Calculated properties

[DFT-PBEsol] strontium (Sr), (101̄0) surface slab, approx. thickness 11 Å, Mg instead of the outermost Sr: work function = 2.95 eV
[DFT-PBE] nickel monoaluminide (NiAl), (112̄0) surface slab, ≈8-Å-thick layer, film plane {110} in the underlying cubic frame, outermost Al exchanged for Sn: work function = 4.43 eV
[DFT-r2SCAN] orthorhombic ordered Ta₀.₅Nb₀.₅N (space group Cmc2₁), (110) facet, 8.2 Å thick layer: work function = 2.97 eV
[PW91] CoNiGeSi (space group P21), (100) surface, 13.5 Å film: work function = 4.62 eV
[DFT-PBE] W₂Mo, (001) surface slab, thickness t ≈ 14 Å: work function = 4.16 eV
[DFT-PBE] δ-tungsten mononitride, (112̄0) facet, 4.3 Å thick layer: work function = 4.40 eV [experiment: WN (phase not stated): work function = 5 eV]
[DFT-PBEsol] TiTaNb2C4 (space group P4mm), (110) surface, 4.4 Å film: work function = 3.51 eV
[DFT-PBE] Ag₃In, (111) surface slab, thickness t ≈ 10 Å: work function = 4.42 eV
[vdW-DF-cx] Sc₂Se₂Te, point defect As_Te in a sheet, site fraction 1/7: work function = 6.09 eV
[DFT-PBE] rhombohedral ZnSiBi₂ (space group R3m), (112̄0) facet, 6.8 Å thick layer: work function = 4.41 eV
[revPBE] Mo (space group Im-3m), (110) surface, 4.4 Å film: work function = 4.23 eV [experiment: work function = 4.95 eV ((110) face)]
[DFT-r2SCAN] NbMo2CN2 (space group P3m1), (11-20) surface, 4.4 Å film: work function = 4.04 eV
[DFT-PBE] Ti2GeSi3 (space group P2/c), (001) surface, 4.3 Å film: work function = 3.94 eV
[DFT-PBE] monoclinic Nb₄FeSe₈ (space group C2/m), 2D slab, 2-layer slab (remark: doubtful): work function = 5.50 eV
[BLYP] Pt2GeSi (space group P21/m), (010) surface, 5.5 Å film: work function = 4.33 eV
[DFT-r2SCAN] orthorhombic PdNiSi₂ (space group Pmm2), (110) facet, 6.8 Å thick layer: work function = 4.82 eV
[DFT (LDA)] HfWC, (11-20) film, about 8 Å thick, with Zr for the outermost Hf: work function = 3.62 eV
[DFT-PBE] rocksalt hafnium carbide, (001) facet, 11.6 Å thick layer: work function = 4.17 eV [experiment: HfC (Fm-3m): work function = 3.4 eV]
[DFT-PBE] B2 CoTi (space group Pm3̄m), (110) facet, 12.7 Å thick layer: work function = 4.12 eV
[PBE+rVV10L] cobalt (Co), (111) surface slab, thickness t ≈ 8 Å: work function = 5.05 eV
[DFT-PBE] monoclinic HfTiS₂Se₂ (space group P2/m), 2D slab, 3-layer slab: work function = 5.48 eV
[DFT-PBEsol] palladium diarsenide (PdAs₂), (001) surface slab, thickness t ≈ 9 Å: work function = 4.91 eV
[DFT-PBEsol] orthorhombic TiGeSi (space group Fdd2), (010) facet, 4.3 Å thick layer: work function = 4.24 eV
[DFT-PBEsol] Cu₂WP₂Cl₂, neutral point defect V_P in a sheet, supercell of 28 atoms (remark: doubtful): work function = 4.10 eV
[rev-vdW-DF2] monoclinic MoReSe₄ (space group Cm), 2D slab, 2-layer slab: work function = 4.28 eV
[PBE+D3] CdSn₃O₄, point defect Ag_Sn (site 2 of 2) in a sheet, doped with 16.7% silver (remark: doubtful): work function = 4.86 eV
[DFT (LDA)] orthorhombic nickel germanide (space group Pnma), (001) facet, 8.8 Å thick layer: work function = 4.64 eV
[DFT-PBE] orthorhombic PtSi (space group Pnma), (001) surface, 6.0 Å film: work function = 4.71 eV [experiment: PtSi (Pnma): work function = 4.97 eV]
[DFT-PBEsol] FeCo3, (001) film, about 8 Å thick ({111} on the underlying cubic axes): work function = 5.18 eV
[DFT-r2SCAN] Ca2N (space group R-3m), (11-20) surface, 5.3 Å film: work function = 2.36 eV [experiment: Ca2N (R-3m): work function = 3.5 eV (photoemission)]
[DFT-r2SCAN] monoclinic gold monoselenide (AuSe) (space group C2/m), (010) facet, 3.7 Å thick layer: work function = 4.08 eV
[rev-vdW-DF2] CoPI (space group Pca21), sheet, 1 layer: work function = 5.08 eV